Computed values

| Formula | Symmetry | System | Method | Remark | Result | measured |
|---|---|---|---|---|---|---|
| CdMn2Te3 | P3m1 | - | MACE-MPA-0 (machine-learned potential) | without LO-TO splitting | top zone-centre optical mode 152 1/cm | - |
| 3R-MoS2 | R3m | +2.25% biaxial strain in the (0001) plane | PBE+D3(BJ) | without LO-TO splitting | top zone-centre optical mode 452 1/cm | unstrained MoS2 (P63/mmc): highest zone-centre phonon = 470 cm⁻¹ (300 K, infrared reflectivity) |
| K3Cl2Br | P-3m1 | +2% biaxial strain in the (0001) plane | LDA (VWN) | - | CBM effective mass 0.36 m₀ | - |
| hexagonal close-packed rhodium | - | pressure: 4.5 GPa | r2SCAN | - | lowest zone-centre optic mode frequency (negative when imaginary) 156.8 1/cm | - |
| Ti₂SiGe | P6̄m2, hexagonal | biaxially strained by +2% in the (112̄0) plane, cell otherwise fixed | PBEsol | - | average nearest-neighbour interatomic distance 2.599 Å; min. Ti–1NN distance 2.587 Å; longest center-to-vertex distance in the Ti coordination polyhedron 2.640 Å | - |
| MgBNi₃ | Pm3̄m, cubic | constrained to the MgCNi₃ lattice | vdW-DF2 | - | computed electronic band gap 0.00 eV | - |
| SnSiGe₂ | I4̄2d, tetragonal | ε_biax = +3% in the (001) plane | GFN1-xTB (tight binding) | - | E_strained − E_unstrained 13.06 meV per atom; ⟨σ∥⟩ (tension positive) 2.677 GPa | - |
| Ta₂N (ditantalum nitride) | P6₃/mmc, hexagonal | constrained to the Re₂N lattice | RPBE | - | DOS within ~0.2 eV of EF 0.434 states/eV per atom | - |
| ZrSiC₂ | R3m, rhombohedral | - | PBE | - | atomic volume 13.4 Å^3/atom | - |
| Cu₃YBa₂O₈ | P4/mmm, tetragonal | ε_biax = -2% in the (001) plane | r2SCAN | - | ε⊥ (normal to the (001) plane) 1.517 % | - |
| AgCsF₃ perovskite | I4/mcm, tetragonal | ε_biax = +4.5% in the (001) plane | MACE-MPA-0 (machine-learned potential) | - | E_strained − E_unstrained 5.337 meV per atom; ⟨σ∥⟩ (tension positive) 0.873 GPa | - |
| AlScMgO₄ | R3m, rhombohedral | - | PBEsol | - | volumetric mass density 3.369 g cm⁻³; average nearest-neighbour interatomic distance 1.981 Å; a-axis lattice constant 3.267 Å; lattice parameter c 25.63 Å; ⟨d⟩ from the Mg site to its 4 NNs 1.971 Å | - |